Compound; Symmetry; System; experimental value; Functional; Remark; Result
tetragonal SnCoAg2; P4/nmm, tetragonal; +2.4% shear strain between [001] and [110]; -; PBEsol; -; "density of states within about 0.2 eV of the Fermi level 0.469 states/eV per atom; energy relative to the unstrained cell 0.914 meV/atom; shear stress 0.829 GPa"
hexagonal Au5Rb; P6/mmm, hexagonal; -; volume = 21.29 Å³/atom (diffraction); PET-OMAD-S (machine-learned potential); -; volume 21 Å³/atom
GaAlAs2; Cm; -; -; PBEsol; -; hole mass (harmonic mean over directions) 0.178 m_e
hexagonal AlGa2N3; P63mc, hexagonal; -; -; r²SCAN+D3(BJ); doubtful: it includes the strain energy of another functional's geometry; energy relative to the P3m1 order with 17% unlike pairs 0.579 meV/atom
trigonal Ti2S3Se; P3m1, trigonal; +0.75% biaxial strain in the (0001) plane; -; rev-vdW-DF2; -; "lattice constant a 3.441 Å; lattice constant c 11.48 Å; density 3.820 g/cm³; mean distance to the nearest neighbour 2.446 Å; shortest distance from Ti to its first shell of neighbours 2.404 Å; longest distance from Ti to its first shell of neighbours 2.568 Å"
BiSbS3; -; sheet, +0.75% uniaxial strain in its plane, at right angles to a shortest lattice vector; -; PBE; -; "energy relative to the unstrained cell 0.328 meV/atom; uniaxial stress, positive in tension 0.521 N/m"
rhombohedral SiGe; R3m, rhombohedral; +1% biaxial strain in the (11-20) plane, other dimensions held; -; HSE06; -; computed smallest direct gap 1.324 eV
rock-salt KCl; Fm-3m; -3.6% biaxial strain in the (001) plane; unstrained KCl (NaCl type, Fm-3m): band gap = 8.5 eV; GW (G₀W₀@PBE); -; computed smallest direct gap 8.019 eV
cubic FeHfSr2O6; Fm-3m, cubic; +0.8% biaxial strain in the (001) plane; -; r2SCAN; -; "density 6.860 g/cm³; mean distance to the nearest neighbour 2.087 Å; shortest distance from Fe to its first shell of neighbours 1.875 Å; longest distance from Fe to its first shell of neighbours 1.910 Å; strain normal to the (001) plane -0.138 %"
nordenskiöldine (CaB2SnO6); -; at 16 GPa; -; AM05; -; computed band gap 4.5 eV
trigonal In4Se3S; P3m1, trigonal; -; -; PET-OMat-S+D3(BJ) (machine-learned potential); -; energy of formation -0.5 eV/atom
BaPbTiSnO6; I-4; -; -; PBE; -; hole mass (harmonic mean over directions) 1.155 m_e
ThCo2H2; P6/mmm; -; -; SevenNet-0 (machine-learned potential); without LO-TO splitting; top optical phonon 694 cm-1
rhombohedral Bi2ZnGeO6; R3, rhombohedral; -; -; PBEsol; -; mean electron mass 0.71 m_e
rhombohedral Zn4MgS5; R3m, rhombohedral; -; -; MACE-MPA-0+D3(BJ) (machine-learned potential); -; "shear modulus (Hill average) 25.69 GPa; Young's modulus (Hill average) 68.96 GPa; elastic constant C11 117.8 GPa; elastic constant C12 53.97 GPa; elastic constant C13 45.10 GPa; elastic constant C33 132.8 GPa"
orthorhombic Ti2NbHfO8; Cmm2, orthorhombic; -; -; PET-OMat-S (machine-learned potential); -; lowest optical phonon at the zone centre (negative if imaginary) 103.1 cm⁻¹
orthorhombic Ni3Pt3Fe2; Cmmm, orthorhombic; at 15 GPa; -; PBE; -; volume 12 Å³/atom
hexagonal Sc3GaN4; P-6m2, hexagonal; -; -; PET-MAD-S 1.6 (machine-learned potential); -; volume 13 Å³/atom
monoclinic Y3Ga2ScN6; Cm, monoclinic; on the lattice of ScGa2In3N6; -; PBEsol; -; "lowest optical phonon at the zone centre (negative if imaginary) 66.25 cm⁻¹; mean electronic relative permittivity 6.719"
MoTe2; -; sheet, +1.6% uniaxial strain in its plane, at right angles to a shortest lattice vector, other dimensions held; -; r2SCAN; -; lowest optical phonon at the zone centre (negative if imaginary) 116.4 cm⁻¹
CdZnSe2; P63mc; -1.5% biaxial strain in the (0001) plane; -; PET-OMat-S (machine-learned potential); without LO-TO splitting; top optical phonon 225 cm-1
HfZrSn4S12; -; sheet, +4% uniaxial strain along a shortest lattice vector; -; PBE; -; ionization energy 6.8 eV
rhombohedral Sn4CuFe6; R-3m, rhombohedral; at 5 GPa; -; PBEsol; -; change in volume -3.504 %
tetragonal Ca4PSbO; I4mm, tetragonal; -; -; MACE-MPA-0 (machine-learned potential); -; lowest optical phonon at the zone centre (negative if imaginary) 78.39 cm⁻¹